Within DFT (PBEsol), silicon ditelluride (Pa3̄) (-0.8% uniaxial strain along [111]) is found to have a N(E) within ~0.4 eV of E_F of 0.555 states/eV per atom.
Within rMS-RPBEl, CuNpPO (P4/nmm) is found to have a N(E) within ~0.2 eV of E_F of 1.341 states/eV per atom, a spin polarisation of the electronic states near the Fermi level of 95.45 % and a largest single-site spin moment (m_max) of 3.244 Bohr magnetons.
Within DFT (PBEsol), HfGaAlMgO₆ (R3) is found to have a G_H of 90.03 GPa, an isotropic Young's modulus in the Voigt–Reuss–Hill (VRH) scheme of 232.9 GPa, a single-crystal elastic constant C11 of 351.7 GPa, a single-crystal elastic constant C12 of 161.2 GPa and a single-crystal elastic constant C13 of 104.3 GPa.
KHSe (P2₁/m) was studied in PET-MAD-S 1.6 (machine-learned potential) (remark: doubtful: it relaxed to a cell whose proportions differ from the given one's by over 8%; without LO-TO splitting), where its highest phonon wavenumber at q = 0 (without LO–TO splitting) equals 2363 1/cm.
Measurements on Sr3V2O8 (R-3m) find a band gap of 3.45 eV (powder, 295 K, UV-visible diffuse reflectance). Sr3V2O8 (C2) was studied in DFT (LDA), where its theoretical lowest direct bandgap equals 3.714 eV.
Within SevenNet-0 (machine-learned potential), GaVF₃ (Pm3̄m) (-1% biaxial strain in the (001) plane) is found to have a strain-induced change in total energy of 1.002 meV/atom and an average in-plane stress (tensile positive) of -1.080 GPa.
Tl2MnF5 (P4/mmm) was studied in SOGGA11, where its net magnetization equals 0.50 μB per atom.
MgPt4Zn3 (I4/mmm) was studied in DFT (r2SCAN), where its reflectivity at 589 nm equals 56.89 %, its real part of the complex refractive index at 589 nm equals 2.281, its optical constant k at λ = 589 nm equals 3.225, its real part of the complex refractive index at 193 nm equals 1.609 and its optical constant k at λ = 193 nm equals 1.869.
ZnBaGe₂O₆ (R3̄) was studied in hybrid DFT (HSE06), where its theoretical lowest direct bandgap equals 4.850 eV, its G_H equals 49.11 GPa, its isotropic Young's modulus in the Voigt–Reuss–Hill (VRH) scheme equals 128.6 GPa, its single-crystal elastic constant C11 equals 262.6 GPa, its single-crystal elastic constant C12 equals 92.46 GPa and its single-crystal elastic constant C13 equals 32.30 GPa.
ScMgNO (Pbcm) (at 1.5 GPa) was studied in DFT (PBEsol) (remark: doubtful), where its hole effective mass (harmonic mean over directions) equals 0.481 mₑ.
InCu₂RhSc₄ (R3̄m) (at 16 GPa) was studied in DFT (PBEsol), where its V/N equals 15.7 Å^3/atom.
Within TASK, lithium aluminum selenide (Fdd2) is found to have a median optical transition energy E_med of 8.234 eV.
HfCaN₂ (I4₁/amd) was studied in DFT (PBEsol), where its formation energy equals -1.66 eV/atom.
Within MACE-MPA-0 (machine-learned potential), MgBi2O6 (P-421m) is found to have a G_H of 45.09 GPa, an isotropic Young's modulus in the Voigt–Reuss–Hill (VRH) scheme of 118.7 GPa, a relative energy vs. P42/mnm ordering of 79.95 meV/atom, a VRH Poisson's ratio of 0.317, a polycrystalline longitudinal elastic wave velocity v_l of 4.836 km/s and an aggregate shear-wave velocity V_S of 2.505 km/s.
Within DFT (r2SCAN), FeNi5 (P-62m) (on the lattice of PdNi5) is found to have a N(E) within ~0.2 eV of E_F of 0.972 states/eV per atom, a spin polarisation of the electronic states near the Fermi level of -69.08 % and a largest single-site spin moment (m_max) of 3.130 Bohr magnetons.
When unstrained ZnS (phase not stated) is measured, the band gap is 3.68 eV (300 K). Within GW (G0W0 from r²SCAN), zinc sulphide (P3m1) (-2% biaxial strain in the (10-10) plane) (remark: doubtful: the k-mesh, or the interpolation on it, may be too coarse) is found to have a theoretical electronic band gap of 3.58 eV.
Within PET-MAD-S 1.6+D3(BJ) (machine-learned potential), BiSb₃S₂Se₂Te₂ (Pm) (-2.4% uniaxial strain along [100]) is found to have a V/N of 28.8 Å^3/atom.
gallium vanadate (Pnc2) (on the lattice of GaNbO4) was studied in mBEEF (remark: doubtful), where its electron band mass equals 1.93 mₑ.
Within DFT (PBEsol), MgAu₂SiSeTe₃ (P1) is found to have a density of 6.748 g/cm³, a nearest-neighbor distance averaged over all atoms of 2.517 Å, a lattice constant a of 6.721 Å, a b-axis lattice constant of 7.117 Å, a c-axis length of 9.443 Å and an average distance from the Mg site to the atoms in its nearest-neighbour shell of 2.788 Å.
Sn₄CuPdNi₂ (P3̄m1) was studied in DFT (PBEsol), where its N(E) within ~0.2 eV of E_F equals 0.487 states/eV per atom, its G_H equals 46.62 GPa, its isotropic Young's modulus in the Voigt–Reuss–Hill (VRH) scheme equals 123.6 GPa, its single-crystal elastic constant C11 equals 160.4 GPa, its single-crystal elastic constant C12 equals 97.38 GPa and its single-crystal elastic constant C13 equals 93.16 GPa.
Zn₄Li₆Sr (P6̄m2) was studied in vdW-DF-C09, where its formation energy equals -0.05 eV/atom.
Within hybrid DFT (HSE06), cubic perovskite potassium niobium oxide (+2% uniaxial strain along [001]) is found to have a theoretical lowest direct bandgap of 3.502 eV, a median optical transition energy E_med of 7.131 eV, a strain-induced change in total energy of 6.050 meV/atom and a σ (uniaxial, tension positive) of 7.393 GPa.
Ba3ZnAs2O (P4/mmm) (at 1 GPa) was studied in DFT (PBEsol) (remark: doubtful: the gap is so narrow that the bands may be inverted), where its hole effective mass (harmonic mean over directions) equals 0.221 mₑ.
Experimentally, unstrained CdSnO3 (ilmenite, R-3) has a band gap of 3.07 eV. rhombohedral cadmium metastannate (-2.4% uniaxial strain along [1-100]) was studied in evGW@r²SCAN, where its theoretical lowest direct bandgap equals 3.135 eV.